Simulation summary

When the cubic lithium iodide (110) surface (10.5 Å film) is calculated with LAK, the electron affinity is 1.9 eV. Measurements on LiI (Fm-3m) find an electron affinity of 1.4 eV. We ran DFT-r2SCAN on a strontium substitutional on thorium in ThTc₂Si₂ [I4/mmm, no. 139] (under +1.6% of biaxial strain in the (001) plane (on the ordered crystal's own axes), 1 in 5) and found that its substitution energy E_sub is 1.6 eV. We ran DFT-PBEsol on the ordered Hf₀.₅Zr₀.₅N (110) surface [P4/mmm, no. 123] (6.9 Å film) (remark: doubtful: it includes the strain energy of another functional's geometry) and found that its surface energy per unit area is 1.7 J/m^2. We ran GFN1-xTB (tight binding) on AgBr [F-43m] and found that its volume per atom is 32 Å³ per atom. When AgBr (Fm-3m) is measured, the volume is 24.04 Å³/atom (diffraction). When the ordered MnGa₀.₅Al₀.₅ (110) surface [Pmmm, no. 47] (13.0 Å film) is calculated with PW91, the magnetic moment per atom is 1.3 μB/atom. We ran PW91 on Mg substituting for Al (site 1 of 2) in GaAl2B2N5 [Cm] (25% Mg) (remark: doubtful) and found that its total magnetic moment per cell is 0.000 μ_B and its largest single-site spin moment (m_max) is 0.000 μ_B. When the gamma titanium aluminide (110) surface (10.0 Å film) is calculated with DFT (LDA), the calculated band gap Eg is 0.0 eV. Experimentally, bulk TiAl (phase not stated) has a band gap of 0 eV (metallic, no gap). When a neutral O vacancy in SnO2 [P3221] (27-atom cell, Sn-rich) is calculated with DFT-PBEsol, the defect formation enthalpy ΔHf is 0.1 eV. We ran DFT-PBEsol on CaBrCl (calcium bromide chloride) [P2/m, no. 10] (remark: doubtful: the cells may differ in a second way, such as a distortion that only some of them made, so their differences needn't come from the stated change) and found that its εs is 7. We ran PBE0@PBE on a sheet of HfZrSe4 [C2/m] (2 layers) (remark: doubtful: the step to a band edge, which was taken from another method's bands, may not hold here) and found that its IP is 6.2 eV. When the ordered Sn₀.₅Ge₀.₅O₂ (100) surface [Cmmm, no. 65] (9.7 Å film) is calculated with WC, the surface energy per unit area is 1.2 J/m^2. When GaAlPAs [Pmm2, no. 25] is calculated with WC, the calculated largest gap near EF is 1.140 eV and the calculated gap between the highest occupied and lowest unoccupied levels is 1.140 eV.